## SnHgLa4Mg2 in Pmmm
LDA results
volume: 28.9 Å3/atom

## Mo4W5Ta(110) in P4/mmm, thickness t = 4.5 Å
rev-vdW-DF2 results
remark: doubtful: it includes the strain energy of another functional's geometry
E_surf: 3.29 J m-2

## Y5TeSe5(010) in C2/m, thickness t = 8.6 Å
r²SCAN results
E_surf: 0.44 J m-2

## Ni4CoRuTa2 in Cmmm
r²SCAN results
S-wave velocity of the polycrystalline material: 3.131 km s⁻¹
elastic-constant Debye temperature TD: 449.6 K

## Sc3RhAl3Sn2 in P-62m, (10-10) surface, 18.0 Å film
PBEsol results
N(E) within ~0.2 eV of EF: 0.437 states/eV per atom

## delafossite AlAgO2 in R-3m, substitutional Zn on the Ag site, substituted fraction x = 1/7
HSE06 results
computed maximum gap around the Fermi energy: 1.787 eV
computed HOMO-LUMO gap: 0.000 eV
experimental value: undoped AlAgO2 (3-layer polytype, R-3m): band gap 3.2 eV (powder, diffuse reflectance)

## ZrTi5NbN7 in Cm, O substituting for N (site 1 of 7), 1 in 21
PBEsol results
energy of substitution: -1.65 eV

## AlV5(100) in Cmmm, thickness t = 8.6 Å
r²SCAN results
computed energy gap: 0.00 eV

## Sc5SiS5 in C2/m, (100) surface, 5.5 Å film
MACE-MPA-0 (machine-learned potential) results
E_surf: 1.44 J m-2

## CdGeO3 in C2/c, (001) surface, 7.9 Å film
r²SCAN results
E_surf: 1.19 J m-2

## NbAu4Ag in P4/mmm, (110) surface, 6.1 Å film
PBEsol results
N(E) within ~0.2 eV of EF: 0.620 states/eV per atom

## InPd2Mn(110) in Fm-3m, thickness t = 4.5 Å
r²SCAN results
E_surf: 1.18 J m-2